Computed values

formula  symmetry  case  method  remark  result  experimental value
InScO3  P3m1  -  r2SCAN meta-GGA  -  average electron effective mass 0.37 m0  -
Fe3Co3Pd2Ni4  Cm  uniaxial [100] strain of +3.6%  PW91  -  electronic density of states near the Fermi level (within about 0.4 eV) 1.070 states/eV per atom; spin polarisation near the Fermi level -67.17 %; maximum local spin moment 2.727 μ_B  -
LiHTa2O6  R3  1.5 GPa  HSE06 hybrid DFT  -  computed direct band gap 5.147 eV  -
cubic double perovskite Ba2BiTaO6  -  uniaxial [001] strain of -1%  DFT (PBE)  -  energy difference ΔE with respect to the unstrained lattice 1.283 meV/atom; applied uniaxial stress (σ > 0 for tension) -2.334 GPa  -
wurtzite ZnS  P63mc  started as wurtzite  DFT (PBE)  -  computed bandgap 2.1 eV  band gap 3.91 eV (2H, 2 K, gap at Gamma)
Pt3S2Se4  C2/m  -  PET-MAD-S 1.6+D3(BJ) (machine-learned potential)  doubtful: it relaxed to a cell whose proportions differ from the given one's by over 8%  polycrystalline shear modulus in the Voigt-Reuss-Hill approximation 28.13 GPa; E_VRH 70.12 GPa; Poisson's ratio (Voigt–Reuss–Hill average) 0.246; longitudinal wave speed cL in a polycrystal 3.083 km s⁻¹; polycrystalline shear wave velocity 1.789 km s⁻¹; θD from the mean sound velocity 216.8 K  -
Ni3AuIn2  P-3m1  -  MACE-MPA-0 (machine-learned potential)  -  polycrystalline shear modulus in the Voigt-Reuss-Hill approximation 36.76 GPa; E_VRH 101.1 GPa; elastic stiffness coefficient c11 216.5 GPa; elastic stiffness coefficient c12 110.6 GPa; elastic stiffness coefficient c13 79.92 GPa; elastic stiffness coefficient c33 241.8 GPa  -
3R-MoS2  R3m  -  GW (G0W0 from PBEsol)  -  computed direct band gap 2.299 eV  -
PbZnS2  R3m  -  DFT (PBEsol)  -  formation energy from the elements -0.5 eV/atom  -
MnPtAgSn  F-43m  at the lattice parameters of MnPtAgGe  DFT (PBE)  -  magnetic moment per atom 1.0 μB per atom  -
NiWO4  P2/c  +3% uniaxial strain along [100], other dimensions held  DFT (PBEsol)  not the ground state  maximum local spin moment 1.518 μ_B; energy difference ΔE with respect to the unstrained lattice 6.599 meV/atom; applied uniaxial stress (σ > 0 for tension) 6.609 GPa  NiWO4 (P2/c): ordered moment 2.25 μB (for Ni, by neutron diffraction, on a single crystal)
Ag  C2/m  +2.4% biaxial strain in the (001) plane  WC  -  electronic density of states near the Fermi level (within about 0.2 eV) 0.278 states/eV per atom; average electron speed at the Fermi level 13.80 10⁵ m/s  -
VPtSSe3  P3m1  [1-100]–[0001] shear strain: +4.5%  DFT (PBEsol)  -  magnetic moment per atom 0.2 μB per atom  -
In2PSb  R3m  -  PET-MAD-S 1.6 (machine-learned potential)  -  volume per atom 30 Å³ per atom  -
K2AgFeF6  Fm-3m  uniaxial [111] strain of +1%  DFT (PBE)  not the ground state  maximum local spin moment 4.093 μ_B; energy difference ΔE with respect to the unstrained lattice 0.675 meV/atom; applied uniaxial stress (σ > 0 for tension) 0.152 GPa  -
GaAlAsSb  P3m1  -  DFT-LDA  -  formation energy from the elements -0.2 eV/atom  -